Q: What does WC give for SnSi2C3 in Cm (remark: doubtful: it includes the strain energy of another functional's geometry)?
A: The formation energy per atom is 0.23 eV atom⁻¹.

Task: estimate the PBE result for PrFe₄Sb₂ in P4₂/mnm.
Answer: formation energy per atom -0.16 eV atom⁻¹

Task: estimate the PBE+D2 result for manganese monosilicide in F-43m (remark: doubtful: it includes the strain energy of another functional's geometry).
Answer: total-energy difference E − E_P213 1292 meV/atom

Task: estimate the PBEsol result for Ag₂AsO₃F in C2/c (-1.5% uniaxial strain along [100]).
Answer: strain-induced change in total energy 0.349 meV/atom and applied uniaxial stress (σ > 0 for tension) -0.371 GPa

Task: estimate the PET-OMat-S (machine-learned potential) result for Fe₄CoPd in Pm.
Answer: min. optical phonon freq. at Γ (imag. as negative) 57.52 1/cm

Q: What does HSE06@PBE give for Ga₄P₃As in Amm2?
A: The calculated direct band gap is 2.120 eV.

Task: estimate the PET-MAD-S 1.6 (machine-learned potential) result for CuBiO2 in Immm (-1.5% biaxial strain in the (010) plane).
Answer: volume 15.9 A^3/atom

Task: estimate the PBEsol result for ScInN₂ in P4/mmm.
Answer: bulk modulus 194 GPa

Task: estimate the r2SCAN result for K₃BiCl₆ in Fm-3m.
Answer: calculated direct band gap 4.490 eV

Q: What does rSCAN give for α-SnO in P4/nmm (-3% biaxial strain in the (001) plane)?
A: The average DOS within approximately ±0.2 eV of the Fermi level is 0.061 states/eV per atom.

Q: What does PBE+rVV10L give for a two-dimensional structure of Bi₂Te₂Se?
A: The average electron effective mass is 0.09 m0.

Q: What does PBE+D3(BJ) give for InGaTe₂ in P-3m1 (remark: without LO-TO splitting)?
A: The maximum zone-center phonon frequency (no LO-TO splitting) is 244 1/cm.

Task: estimate the PBEsol result for KAgBr2 in P-3m1 (+0.75% biaxial strain in the (0001) plane) (remark: without LO-TO splitting).
Answer: maximum zone-center phonon frequency (no LO-TO splitting) 147 1/cm

Task: estimate the PBE result for TiPdGe₂ in Pmn2₁.
Answer: volume 16.6 A^3/atom

Q: What does MS2 give for MgCdGa₂Al₂O₈ in Imm2?
A: The directionally averaged hole effective mass (harmonic mean) is 2.211 m0.

Q: What does PBE give for SnGe₃ in Cmcm?
A: The formation energy per atom is 0.03 eV atom⁻¹.

Task: estimate the PBEsol result for barium selenide in Fm-3m (on the lattice of BaTe).
Answer: Poisson's ratio from the Hill-averaged bulk and shear moduli 0.153, longitudinal wave velocity of the polycrystalline aggregate 2.915 km s⁻¹, polycrystalline transverse sound velocity 1.867 km s⁻¹ and Debye temperature ΘD from the average sound velocity 175.9 K

Q: What does PBE give for VOS in Cmmm?
A: The average DOS within approximately ±0.2 eV of the Fermi level is 0.534 states/eV per atom, the spin polarization near EF is 71.30 % and the maximum site-projected spin moment is 1.320 Bohr magnetons.

Q: What does PET-OMAD-S (machine-learned potential) give for ZnPbPAs in I2₁2₁2₁?
A: The volume is 24.8 A^3/atom.

Q: What does Tersoff (force field) give for 2H-germanium (at 1.5 GPa) (remark: without LO-TO splitting)?
A: The maximum zone-center phonon frequency (no LO-TO splitting) is 338 1/cm.
When Ge (4-layer polytype, P63/mmc) at ambient pressure is measured, the highest zone-centre phonon is 299 cm⁻¹ (powder, Raman).

Task: estimate the PBE result for TiTaO₄ in Cmc2₁.
Answer: cell parameter a 3.695 Å, length of lattice vector b 16.07 Å, lattice parameter c 5.138 Å, ρ 6.373 g/cc, mean nearest-neighbor separation 1.939 Å and smallest separation between any titanium atom and another atom 1.997 Å

Task: estimate the RPBE result for indium bismuthide in Fm-3m (remark: without LO-TO splitting).
Answer: maximum zone-center phonon frequency (no LO-TO splitting) 79 1/cm

Task: estimate the PBE result for Ag2TaSbO6 in R-3.
Answer: min. optical phonon freq. at Γ (imag. as negative) 71.40 1/cm, relative permittivity εr (electronic contribution, averaged over directions) 5.868 and directionally averaged long-wavelength refractive index 2.422

Task: estimate the PBE result for TiV2NbO8 in Pmmm (+1.6% uniaxial strain along [100], other dimensions held).
Answer: mean nearest-neighbor separation 1.988 Å, smallest first-neighbour distance of oxygen 1.978 Å and largest O–ligand distance in the first coordination shell 2.002 Å